First-principles data

Formula & Symmetry & Case & Functional & Result & observed \\
\hline
gamma-InSe & - & uniaxial strain ε = +1.5% along [11-20] & PBE+D3(BJ) & lattice parameter along the a axis 4.039 angstrom; unit-cell edge length c 24.80 angstrom; volumetric mass density 5.458 g/cm3; mean nearest-neighbor separation 2.661 angstrom; minimum first-shell coordination distance d_min of In 2.660 angstrom; d_max from In to its first coordination shell 2.795 angstrom & unstrained InSe (rhombohedral, R3m): density 5.53 g/cm³; unstrained InSe (γ-3R, R3m): a = 4, c = 24.946 Å (single crystal) \\
PbFe4O7 & C2/c & - & PBE+U & lattice parameter along the a axis 13.83 angstrom; unit cell dimension b 9.544 angstrom; unit-cell edge length c 5.847 angstrom; conventional-cell β 105.3 deg & - \\
Ag3 Ir3 Mo2 W4 & Pm & -1% biaxial strain parallel to (001) & DFT-r2SCAN & lattice parameter along the a axis 4.894 angstrom; unit cell dimension b 4.463 angstrom; unit-cell edge length c 8.390 angstrom; volumetric mass density 16.56 g/cm3; mean nearest-neighbor separation 2.715 angstrom; minimum first-shell coordination distance d_min of Ag 2.729 angstrom & - \\
C2 Hf1 N3 Nb4 & R3m & at 4 GPa & DFT-PBEsol & lattice parameter along the a axis 3.119 angstrom; unit-cell edge length c 38.35 angstrom; volumetric mass density 9.498 g/cm3; mean nearest-neighbor separation 2.191 angstrom; minimum first-shell coordination distance d_min of N 2.173 angstrom; d_max from N to its first coordination shell 2.247 angstrom & - \\
As1 Li1 Mn1 & P4/nmm & -0.5% biaxial strain parallel to (001) & DFT-PBEsol & lattice parameter along the a axis 4.051 angstrom; unit-cell edge length c 6.087 angstrom; volumetric mass density 4.547 g/cm3; mean nearest-neighbor separation 2.512 angstrom; minimum first-shell coordination distance d_min of Mn 2.467 angstrom; d_max from Mn to its first coordination shell 2.467 angstrom & unstrained As1 Li1 Mn1 (LiMnP type, P4/nmm): density 4.02 g/cm³ (measured density); unstrained As1 Li1 Mn1 (P4/nmm): a = 4.263, c = 6.179 Å (neutron powder diffraction) \\
ZnSiN2 & R3m & +1.5% biaxial strain in the (0001) plane & DFT-PBE & lattice parameter along the a axis 3.132 angstrom; unit-cell edge length c 15.58 angstrom; volumetric mass density 4.573 g/cm3; mean nearest-neighbor separation 1.801 angstrom; minimum first-shell coordination distance d_min of Si 1.663 angstrom; d_max from Si to its first coordination shell 1.663 angstrom & - \\
Mo1 S1 Te1 & - & ultrathin sheet & DFT-PBEsol & lattice parameter along the a axis 3.310 angstrom; mean nearest-neighbor separation 2.505 angstrom; thickness between the outermost atoms 3.366 angstrom; minimum first-shell coordination distance d_min of Mo 2.412 angstrom; d_max from Mo to its first coordination shell 2.691 angstrom & - \\
TiNb2N3 & C2/m & -1.2% biaxial strain in the (001) plane & DFT-PBE & lattice parameter along the a axis 5.280 angstrom; unit cell dimension b 9.131 angstrom; unit-cell edge length c 5.403 angstrom; volumetric mass density 7.426 g/cm3; mean nearest-neighbor separation 2.136 angstrom; minimum first-shell coordination distance d_min of Ti 2.093 angstrom & - \\
Ga7AlN8 & Cm & - & DFT-PBE & lattice parameter along the a axis 10.44 angstrom; unit cell dimension b 6.413 angstrom; unit-cell edge length c 5.554 angstrom; volumetric mass density 5.601 g/cm3; mean nearest-neighbor separation 1.946 angstrom; conventional-cell β 90.01 deg & - \\
In4 S1 Se2 Te1 & Cm & - & DFT-r2SCAN & lattice parameter along the a axis 11.64 angstrom; unit cell dimension b 6.870 angstrom; unit-cell edge length c 8.237 angstrom; volumetric mass density 5.536 g/cm3; mean nearest-neighbor separation 2.768 angstrom; conventional-cell β 135.0 deg & - \\
S2 Se2 Ta1 W1 & - & ultrathin sheet, uniaxially strained in-plane by +0.8%, normal to a shortest lattice vector & DFT-PBEsol & lattice parameter along the a axis 3.289 angstrom; unit cell dimension b 5.749 angstrom; mean nearest-neighbor separation 2.457 angstrom; thickness between the outermost atoms 3.427 angstrom; minimum first-shell coordination distance d_min of W 2.402 angstrom; d_max from W to its first coordination shell 2.553 angstrom & - \\
SnS & Imm2 & +1.2% biaxial strain in the (010) plane & rev-vdW-DF2 & lattice parameter along the a axis 4.161 angstrom; unit cell dimension b 5.819 angstrom; unit-cell edge length c 4.168 angstrom; volumetric mass density 4.962 g/cm3; mean nearest-neighbor separation 2.821 angstrom; minimum first-shell coordination distance d_min of S 2.821 angstrom & unstrained SnS (orthorhombic, Pnma): density 5.08 g/cm³ \\
Al6 Ni1 & R-3m & -3.6% biaxial strain parallel to (0001) & DFT-PBEsol & lattice parameter along the a axis 2.714 angstrom; unit-cell edge length c 47.28 angstrom; volumetric mass density 3.645 g/cm3; mean nearest-neighbor separation 2.602 angstrom; minimum first-shell coordination distance d_min of Al 2.453 angstrom; d_max from Al to its first coordination shell 2.881 angstrom & - \\
Cl6 Mg2 Zn1 & C2/m & - & PBE+D3(BJ) & lattice parameter along the a axis 6.221 angstrom; unit cell dimension b 10.78 angstrom; unit-cell edge length c 6.203 angstrom; volumetric mass density 2.768 g/cm3; mean nearest-neighbor separation 2.480 angstrom; conventional-cell β 109.5 deg & - \\
C1 N1 Ti2 & Pmm2 & - & DFT-PBE & lattice parameter along the a axis 2.689 angstrom; unit cell dimension b 2.978 angstrom; unit-cell edge length c 5.154 angstrom; volumetric mass density 4.898 g/cm3; mean nearest-neighbor separation 2.179 angstrom; minimum first-shell coordination distance d_min of N 2.176 angstrom & - \\
NbSiC2 & P63mc & - & DFT-PBE & lattice parameter along the a axis 3.224 angstrom; unit-cell edge length c 11.05 angstrom; volumetric mass density 4.841 g/cm3; mean nearest-neighbor separation 1.966 angstrom; minimum first-shell coordination distance d_min of Si 1.928 angstrom; d_max from Si to its first coordination shell 1.958 angstrom & - \\
tetradymite-type Sb2SeTe2 & R-3m & +1.5% biaxial strain parallel to (0001) & PBE+D3(BJ) & lattice parameter along the a axis 4.251 angstrom; unit-cell edge length c 28.83 angstrom; volumetric mass density 6.380 g/cm3; mean nearest-neighbor separation 3.001 angstrom; minimum first-shell coordination distance d_min of Te 2.999 angstrom; d_max from Te to its first coordination shell 2.999 angstrom & unstrained Sb2SeTe2 (tetradymite type, R-3m): a = 4.188, c = 29.937 Å \\
O6 Ru1 Sr2 Ta1 & P4/mmm & uniaxial strain ε = +0.75% along [110] & DFT-PBEsol & lattice parameter along the a axis 3.983 angstrom; unit-cell edge length c 7.890 angstrom; volumetric mass density 7.342 g/cm3; mean nearest-neighbor separation 2.107 angstrom; minimum first-shell coordination distance d_min of Sr 2.654 angstrom; d_max from Sr to its first coordination shell 2.961 angstrom & - \\
Hf1 Se2 Te2 Zr1 & P-3m1 & +3% biaxial strain parallel to (0001) & r2SCAN+D3(BJ) & lattice parameter along the a axis 3.980 angstrom; unit-cell edge length c 12.77 angstrom; volumetric mass density 6.473 g/cm3; mean nearest-neighbor separation 2.807 angstrom; minimum first-shell coordination distance d_min of Te 2.880 angstrom; d_max from Te to its first coordination shell 2.880 angstrom & - \\
Hf1 N2 Ti1 & P4/mmm & - & DFT-PBE & lattice parameter along the a axis 3.125 angstrom; unit-cell edge length c 4.409 angstrom; volumetric mass density 9.812 g/cm3; mean nearest-neighbor separation 2.204 angstrom & - \\
Ba2 Cl4 I2 Mg1 & I4/mmm & at 0.5 GPa & DFT-PBEsol & lattice parameter along the a axis 7.860 angstrom; unit-cell edge length c 10.32 angstrom; volumetric mass density 3.617 g/cm3; mean nearest-neighbor separation 2.659 angstrom; minimum first-shell coordination distance d_min of Mg 2.380 angstrom; d_max from Mg to its first coordination shell 2.380 angstrom & - \\
Li2Co3B & P4332 & - & DFT-PBE & lattice parameter along the a axis 6.299 angstrom & - \\
B1 Ga1 S2 & P-6m2 & +1.2% biaxial strain parallel to (0001) & rev-vdW-DF2 & lattice parameter along the a axis 3.326 angstrom; unit-cell edge length c 14.70 angstrom; volumetric mass density 3.410 g/cm3; mean nearest-neighbor separation 2.090 angstrom; minimum first-shell coordination distance d_min of S 2.087 angstrom; d_max from S to its first coordination shell 2.276 angstrom & - \\
Nb1 O6 Pb2 Zr1 & P4/mmm & uniaxial strain ε = -2.25% along [001] & DFT-PBE & lattice parameter along the a axis 4.162 angstrom; unit-cell edge length c 8.092 angstrom; volumetric mass density 8.227 g/cm3; mean nearest-neighbor separation 2.210 angstrom; minimum first-shell coordination distance d_min of Pb 2.899 angstrom; d_max from Pb to its first coordination shell 2.944 angstrom & - \\
HfTi4Se10 & P-3m1 & - & PBE+D3(BJ) & lattice parameter along the a axis 3.534 angstrom; unit-cell edge length c 29.41 angstrom; volumetric mass density 6.054 g/cm3; mean nearest-neighbor separation 2.568 angstrom; minimum first-shell coordination distance d_min of Se 2.551 angstrom; d_max from Se to its first coordination shell 2.633 angstrom & - \\
Al3 La2 Lu1 O9 & Cmmm & - & DFT-PBE & lattice parameter along the a axis 5.334 angstrom; unit cell dimension b 15.97 angstrom; unit-cell edge length c 3.766 angstrom; volumetric mass density 7.017 g/cm3; mean nearest-neighbor separation 2.026 angstrom; minimum first-shell coordination distance d_min of La 2.628 angstrom & - \\
As2 Nb3 P2 Ta1 & Pmm2 & uniaxial strain ε = +2.4% along [001] & DFT-r2SCAN & lattice parameter along the a axis 3.361 angstrom; unit cell dimension b 3.383 angstrom; unit-cell edge length c 11.88 angstrom; volumetric mass density 8.252 g/cm3; mean nearest-neighbor separation 2.566 angstrom; minimum first-shell coordination distance d_min of Ta 2.539 angstrom & - \\
Ba2 O6 Sn1 Ti1 & Amm2 & -1% biaxial strain parallel to (001) & DFT-PBEsol & lattice parameter along the a axis 7.967 angstrom; unit cell dimension b 5.723 angstrom; unit-cell edge length c 5.843 angstrom; volumetric mass density 6.697 g/cm3; mean nearest-neighbor separation 2.113 angstrom; minimum first-shell coordination distance d_min of Ti 1.852 angstrom & - \\
Ga5AlP6 & Cm & -1% uniaxial strain along [010] & DFT-PBE & lattice parameter along the a axis 12.92 angstrom; unit cell dimension b 3.855 angstrom; unit-cell edge length c 11.05 angstrom; volumetric mass density 3.748 g/cm3; mean nearest-neighbor separation 2.375 angstrom; minimum first-shell coordination distance d_min of P 2.372 angstrom & - \\
Al1 Ga1 In2 O6 & R3 & +3% biaxial strain parallel to (0001) & DFT-PBEsol & lattice parameter along the a axis 5.325 angstrom; unit-cell edge length c 13.69 angstrom; volumetric mass density 6.257 g/cm3; mean nearest-neighbor separation 1.996 angstrom; minimum first-shell coordination distance d_min of Ga 1.990 angstrom; d_max from Ga to its first coordination shell 2.107 angstrom & - \\
Mn2As & P4/nmm & spins ferromagnetic & DFT-PBEsol & lattice parameter along the a axis 3.555 angstrom; unit-cell edge length c 6.250 angstrom; volumetric mass density 7.771 g/cm3; mean nearest-neighbor separation 2.407 angstrom & Mn2As (C38 type, P4/nmm): a = 3.77, c = 6.28 Å \\
orthorhombic Ni3Sn2 & - & +2% biaxial strain parallel to (001) & DFT-PBEsol & lattice parameter along the a axis 7.201 angstrom; unit cell dimension b 5.250 angstrom; unit-cell edge length c 7.932 angstrom; volumetric mass density 9.159 g/cm3; mean nearest-neighbor separation 2.523 angstrom; minimum first-shell coordination distance d_min of Ni 2.480 angstrom & Ni3Sn2 (Pnma): a = 7.121, b = 5.193, c = 8.145 Å (powder XRD, on the paper's own axes) \\